Computed values

Compound; Symmetry; Case; Theory; Mean atomic volume [Å³/atom]; expt.
WMoO6; Pmm2; +3% uniaxial strain parallel to [100]; PET-OMat-S (machine-learned potential); 15; -
InBi; F-43m; -; PBEsol; 38; InBi (P4/nmm): volume = 29.88 Å³/atom (diffraction)
Sn4Ge3Si5; Cm; biaxially strained by +3% in the (100) plane; PBEsol; 27; -
CuBiS2; Pnma; biaxially strained by +2.4% in the (001) plane; RPBE; 25; unstrained CuBiS2 (Pnma): volume = 21.85 Å³/atom (diffraction)
CaV2O6; C2/m; -1% uniaxial strain parallel to [001]; PBEsol; 14; -
YCd3; Fm-3m; at 2 GPa; r²SCAN; 22; YCd3 (Fm-3m) at ambient pressure: volume = 25.45 Å³/atom (diffraction)
B2NP; R-3m; -; PBEsol; 8; -
RuIr; P-3m1; -; SCAN; 14; -
Ag2PbGeS4; Aem2; -; PET-MAD-S 1.6 (machine-learned potential); 25; -
Ga4AlAsPSb3; Cm; +3% uniaxial strain parallel to [001]; r²SCAN; 26; -
Cu3Se2Te; P3m1; biaxially strained by +2% in the (0001) plane; PBEsol; 21; -
KMgP; P4/nmm; -; r²SCAN; 25; -
Li2GeS3; Cc; -; r²SCAN; 20; -
ScInN2; P4/mmm; at 3 GPa; SevenNet-0 (machine-learned potential); 12; -
HfZrSn2S8; Pm; -; PBE+D3(BJ); 22; -
CaLa2NbO6; P21/c; -; MACE-MPA-0 (machine-learned potential); 14; -